MnFe2S4 [C2/m] by GGA-PBEsol -> DOS spin polarization near EF 4.55 %
chalcopyrite ZnGeP2, -1% biaxial strain in the (110) plane by r2SCAN meta-GGA (remark: without LO-TO splitting) -> highest Γ-point phonon frequency 402 1/cm; vs expt.: unstrained ZnGeP2 (I-42d): highest zone-centre phonon = 399 cm⁻¹ (optical phonon spectroscopy)
Ga2AlBN4 [P3m1] by DFT-LDA -> cell volume per atom 9.6 A^3/atom
Y4Ga2O [I4/mmm] by r2SCAN meta-GGA (remark: doubtful: the average over energy may be far from the value at the Fermi level itself, and can even change the other way) -> density of electronic states g(E) within roughly 0.2 eV on either side of the Fermi level 0.334 states/eV per atom
Ca3Ag2Zn [P2/m] by HSE06 hybrid DFT -> cell volume per atom 26.1 A^3/atom
IrNiCu4 [P4/mmm] by SevenNet-l3i5 (machine-learned potential) (remark: without LO-TO splitting) -> highest Γ-point phonon frequency 268 1/cm
SrCa2TeSe2 [Cm] by mBEEF -> computed electronic band gap 2.55 eV
Ni2PdSi2 [P4/mbm] by r²SCAN+rVV10 -> cell volume per atom 11.8 A^3/atom
HfNiBi [F-43m] by mBEEF -> density of electronic states g(E) within roughly 0.2 eV on either side of the Fermi level 0.561 states/eV per atom, Fermi-surface average of vF 5.131 10⁵ m/s
Mo2CuGa [Pmmm], on the lattice of V2CuGa by HSE06 hybrid DFT -> computed electronic band gap 0.00 eV
TaNb2Cr2Mo [Cmmm], +2.4% biaxial strain in the (010) plane, other dimensions held by CHGNet 0.3.0 (machine-learned potential) -> lowest ω_opt(Γ) (< 0 if imaginary) 40.92 1/cm
Mg2Si [P-62m] by DFT-LDA -> density of electronic states g(E) within roughly 0.2 eV on either side of the Fermi level 0.248 states/eV per atom